formula & space group & system & theory & remark & result & lab value \\
\hline
WHfO$_{4}$ & P2$_{1}$, No. 4 & (100) facet, film 9.8 angstroms in thickness & PW91 & - & ionization potential (IP) 4.79 eV & - \\
Ca$_{3}$CTe & Pm$\bar{3}$m, No. 221 & iodine substitutional on tellurium (I$_{\mathrm{Te}}$), 1 in every 7 substituted & optB88-vdW & doubtful: it includes the strain energy of another functional's geometry & ΔE$_{sub}$ 0.89 eV & - \\
H$_{4}$CdZnO$_{4}$ & P2/m, No. 10 & 2D sheet, 1L & HSE06@PBE & - & computed bandgap 3.97 eV & - \\
matlockite-type SrFCl & P4/nmm & - & PBE & - & V/N 20.4 A^3/atom & volume 19.74 Å³/atom (diffraction) \\
Ge (germanium) & - & phosphorus substitutional (P$_{\mathrm{Ge}}$), 1 in every 54 substituted & PET-OMAD-S (machine-learned potential) & - & ΔE$_{sub}$ 0.33 eV & - \\
Ba$_{2}$SnO$_{4}$ (barium orthostannate) & - & slab model of the (001) surface, approximately 13 Å thick & HSE06@PBE & - & ionization potential (IP) 5.01 eV & - \\
In2GaP3 & I-4m2 & (100) surface, 8.1 Å film & PBE+D3(BJ) & - & electron affinity (EA) 4.00 eV & - \\
Al6Sb4AsP & C222 & - & PBE & - & V/N 27.3 A^3/atom & - \\
MoW & Cmmm, No. 65 & (010) facet, film 18.0 angstroms in thickness & EAM (force field) & - & γ$_{surf}$ 2.38 J m-2 & - \\
InGaAl2O6 & R3 & - & PBEsol & - & formation energy from the elements -2.39 eV per atom & - \\
ZnMgTe$_{2}$ & P3m1, No. 156 & (11$\bar{2}$0) facet, film 6.7 angstroms in thickness & PBE & - & computed lowest direct bandgap 2.285 eV & - \\
AlInS$_{3}$ & R32, No. 155 & - & PET-MAD-S 1.6+D3(BJ) (machine-learned potential) & - & shear modulus (VRH average) 40.72 GPa; Hill Young's modulus E$_{H}$ 106.9 GPa; elastic constant C$_{11}$ 158.0 GPa; elastic constant C$_{12}$ 76.53 GPa; elastic constant C$_{13}$ 60.32 GPa; elastic constant C$_{33}$ 149.4 GPa & - \\
MnPS$_{3}$ (manganese phosphorus trisulfide) & C2/m, No. 12 & 2D sheet, 1L & HSE06 & not the ground state & computed bandgap 1.96 eV & bulk MnPS3 (monoclinic, C2/m): band gap 3.0 eV \\
In$_{3}$P$_{2}$As & P3m1, No. 156 & silicon substitutional on phosphorus (Si$_{\mathrm{P}}$) (site 2 of 2), 1 in every 8 substituted & HSE06 & - & computed largest energy gap near the Fermi level 0.878 eV; computed HOMO-LUMO energy gap ΔE$_{HL}$ 0.000 eV & - \\
SrCu2O2 & I41/amd & - & r2SCAN & - & formation energy from the elements -1.55 eV per atom & - \\
Ni6CuIn2Au3 & Pmm2 & - & LDA & doubtful: it includes the strain energy of another functional's geometry & formation energy from the elements 0.07 eV per atom & - \\